Calculated properties

rhombohedral TlBiS2(11-20) surface (R-3m, #166), 6.2 Å thick film by PBE -> mean nearest-neighbor separation 2.877 Å, separation of the film's two opposite outermost atomic planes 4.304 Å, minimum atomic pair distance r_min 2.742 Å
fcc Ru(111) surface, 11.0 Å thick film by WC (remark: doubtful: it includes the strain energy of another functional's geometry) -> surface formation energy 2.7 J/m2
tetragonal Fe6Co4NiPd (I4/mmm, #139) by PET-OMat-S (machine-learned potential) -> modulus of rigidity (Hill average) 66.27 GPa, E_Hill 176.0 GPa, max. Γ phonon freq. (computed cell) 307.4 cm^-1, Fe3Co2Ni–Fe3Co2Pd mixing energy (P4/mmm endmembers as reference) 9.616 meV/atom
Ga3Al2As5 (R3m), neutral Ga vacancy (site 3 of 3), 40-atom cell by revPBE+D3(BJ) (remark: doubtful) -> net spin magnetization integrated over the cell 0.220 μ_B, largest local magnetic moment (spin contribution) 0.039 μ_B
trigonal ordered In0.75Ga0.25N (P3m1, #156), neutral missing Ga atom, 32-atom supercell, referenced to the pure elements by r2SCAN (remark: doubtful: it includes the strain energy of another functional's geometry) -> formation energy 6.0 eV
tetragonal CoAgAl2 (P4/mmm, #123) by LDA -> electronic DOS in a window of about ±0.2 eV centered on the Fermi energy 0.463 states/eV per atom, spin polarisation in the vicinity of the Fermi level -3.45 %, largest local magnetic moment (spin contribution) 0.331 μ_B
phenacite-type Ge3N4 by HSE06+D3(BJ) -> calculated minimum direct energy gap 3.228 eV
NbSiC2 (P3m1) by PET-OMat-S (machine-learned potential) -> modulus of rigidity (Hill average) 58.47 GPa, E_Hill 158.8 GPa, elastic stiffness constant C11 317.8 GPa, elastic stiffness constant C12 100.4 GPa, elastic stiffness constant C13 116.0 GPa, elastic stiffness constant C33 383.6 GPa
trigonal W2C (P-31m, #162), B incorporated on the C sublattice (site 1 of 2), sublattice concentration 1/9 by PBE -> electronic DOS in a window of about ±0.4 eV centered on the Fermi energy 0.537 states/eV per atom
LiMgAs (F-43m), neutral Mg vacancy, 48-atom cell, from the pure elements by vdW-DF2 (remark: doubtful: it includes the strain energy of another functional's geometry) -> formation energy 2.9 eV
monoclinic Ti3W3C5 (Cm, #8), neutral missing C atom (site 2 of 3), supercell of 33 atoms by PBEsol -> electronic DOS in a window of about ±0.4 eV centered on the Fermi energy 0.371 states/eV per atom
tetragonal Ca2VTaO6 (P4/mmm, #123) by PBE -> formation enthalpy -2.8 eV/atom
HgIn2Se4 (I-4) by PBEsol -> unit-cell edge length a 5.846 Å, unit-cell edge length c 11.53 Å [measured: a = 5.764, c = 11.8 Å]
monoclinic ordered Sn0.5Si2.5N4 (Pm, #6) by HSEsol -> calculated largest eigenvalue gap in the neighborhood of the Fermi level 4.481 eV, calculated electronic gap between occupied and empty levels 4.481 eV
FeRh, (110) film, about 8 Å thick, with Ti for the outermost Fe by PBEsol -> mean nearest-neighbor separation 2.572 Å, vertical height h between the lowest and highest atoms 6.620 Å, substituent–host nearest-neighbor distance in the film 2.582 Å
tetragonal PbGe3 (P-4m2, #115), neutral missing Ge atom (next to 4 Ge), germanium-rich, 32 atoms/cell by SevenNet-l3i5 (machine-learned potential) -> formation energy 0.7 eV
trigonal HfTiPtSe6 (P3m1, #156) by PBE+D3(BJ) -> electronic DOS in a window of about ±0.4 eV centered on the Fermi energy 0.264 states/eV per atom
Zr4CN3 (R-3m), S substituting for N (site 1 of 2), 16.7% S by PBE -> electronic DOS in a window of about ±0.4 eV centered on the Fermi energy 0.330 states/eV per atom
SrS, (001) film, about 12 Å thick, with Pb for the outermost Sr by PBE -> electron affinity 3.2 eV
orthorhombic ordered Hf0.75Zr0.25O2(010) surface (Immm, #71), 10.3 Å thick film by PBE -> VBM depth below vacuum 7.0 eV
CoFe, (001) film, about 8 Å thick ({110} on the underlying cubic axes), with Mn for the outermost Fe by PBEsol (remark: doubtful) -> magnetic moment 2.2 μB/atom
VCl3, Mg substituting for V in a sheet, 12.5% Mg by PBEsol -> net spin magnetization integrated over the cell 13 μ_B, largest local magnetic moment (spin contribution) 1.643 μ_B
tetragonal Li2CaSiO4(100) surface (I-42m, #121), 7.5 Å thick film by PBEsol -> surface formation energy 1.1 J/m2
rhombohedral GeBiSbTe4 (R3m, #160) by LDA -> calculated energy gap 0.3 eV [measured: GeBiSbTe4 (trigonal, R-3m): band gap 0.2 eV]